Calculated properties

Calculations on Al$_{2}$GaInO$_{6}$ (R3, no. 146) (+3% uniaxial strain along [11-20], other dimensions held) with LDA yield a calculated smallest direct gap of 2.771 eV.
With PET-OMat-S (machine-learned potential), we obtain for 2H-silicon carbide (started as wurtzite) a volume of 10.5 Å³ per atom. In the lab, SiC (P63mc) shows a volume of 10.34 Å³/atom (diffraction).
Calculations on Sn$_{2}$Ge$_{2}$STe$_{3}$ (Cm, no. 8) (-1% biaxial strain in the (010) plane) with PBE yield an energy relative to the unstrained cell of 1.333 meV/atom and a mean in-plane stress, positive in tension of -0.704 GPa.
Calculations on Y2ScGaN4 (R-3m) with r2SCAN yield a hole mass (harmonic mean over directions) of 0.580 m_e, a shear modulus (Hill average) of 83.59 GPa, a Young's modulus (Hill average) of 218.3 GPa, an elastic constant C11 of 333.6 GPa and an elastic constant C12 of 135.7 GPa.
With PET-OMAD-S (machine-learned potential), we obtain for ordered HgS0.25Se0.25Te0.5 (P3m1, No. 156) (+2.4% [0001] uniaxial strain) an energy relative to the unstrained cell of 3.257 meV/atom and a uniaxial stress, positive in tension of 1.400 GPa.
With PBEsol, we obtain for CsCl-type CdNd (+1% biaxial strain in the (110) plane) a magnetic moment of 1.90 μB per atom.
Calculations on CsCl-type CoTi with LDA (remark: doubtful) yield a spin polarisation near the Fermi level of -0.97 %.
Calculations on copper sulfate (I$\bar{4}$, no. 82) with PBE (remark: doubtful) yield a calculated band gap of 0.46 eV.
Calculations on AgZr (P4/nmm, no. 129) (on the lattice of TiAg) with PBEsol (remark: doubtful) yield a density of states within about 0.2 eV of the Fermi level of 0.582 states/eV per atom and a mean Fermi velocity of 4.111 10⁵ m/s.
With PBE, we obtain for AuCuSn2 (P-3m1) (-0.75% uniaxial strain along [1-100]) a calculated band gap of 0.00 eV.
With MACE-MPA-0 (machine-learned potential), we obtain for NbZrBa$_{2}$O$_{6}$ (P4/mmm, no. 123) (started as P4/mmm) a formation energy of -3.13 eV per atom.
Calculations on ordered Ga$_{1.5}$Al$_{0.5}$O$_{3}$ (Cm, no. 8) with LDA yield a hole mass (harmonic mean over directions) of 3.182 m_e.